First-principles data

At the r2SCAN-L level, tetragonal WRu2Ni (space group P4/mmm) (+2% [001] uniaxial strain) shows a mean atomic volume of 13.6 Å3/atom.
According to r²SCAN, rhombohedral BaPd2Si (space group R-3m) has a mean atomic volume of 22.6 Å3/atom.
According to LDA+U, hexagonal ErHBr2 (space group P63/mmc) has a mean atomic volume of 20.1 Å3/atom.
At the r2SCAN+rVV10 level, thortveitite-type Mg2P2O7 shows a mean atomic volume of 10.6 Å3/atom. As measured, it has a volume of 10.69 Å³/atom (diffraction).
According to GGA-PBEsol, tetragonal Ca3W2P6 (space group I4/mmm) has a mean atomic volume of 21.8 Å3/atom.
According to HSE, rhombohedral ordered Hg0.5Zn0.5S (space group R3m) has a mean atomic volume of 22.9 Å3/atom.
At the r²SCAN level, orthorhombic Ti3Ru2PtFe3Al3 (space group Imm2) shows a mean atomic volume of 13.2 Å3/atom.
At the LDA level, hawleyite (CdS) (+2.4% [111] uniaxial strain) shows a mean atomic volume of 24.3 Å3/atom. In experiments on unstrained CdS (F-43m), the volume is 24.81 Å³/atom (diffraction).
According to r²SCAN, rhombohedral Pt2Au3 (space group R-3m) (biaxial ε∥ = +2%, (0001) plane) has a mean atomic volume of 16.8 Å3/atom.
At the rev-vdW-DF2 level, orthorhombic TiWB2 (space group Amm2) shows a mean atomic volume of 10.2 Å3/atom.
At the SevenNet-l3i5 (machine-learned potential) level, MoTi5C4Si2 (space group P3m1) shows a mean atomic volume of 12.1 Å3/atom.
At the PET-OMat-S (machine-learned potential) level, L12 MnPt3 (space group Pm-3m) (biaxial ε∥ = +1.6%, (110) plane) shows a mean atomic volume of 15.4 Å3/atom. As measured, unstrained MnPt3 (Pm-3m) has a volume of 14.83 Å³/atom (diffraction).
According to PBE0, Ba2TlVO6 (space group Fm-3m) has a mean atomic volume of 13.8 Å3/atom.
At the rSCAN level, trigonal MgBePH (space group P3m1) shows a mean atomic volume of 12.1 Å3/atom.
At the vdW-DF-C09 level, Ba2ZrPbO6 (space group Fm-3m) (-0.5% uniaxial strain along [111]) shows a mean atomic volume of 15.3 Å3/atom.
According to MACE-MPA-0 (machine-learned potential), orthorhombic Hf2V2N3 (space group Imm2) has a mean atomic volume of 11.6 Å3/atom.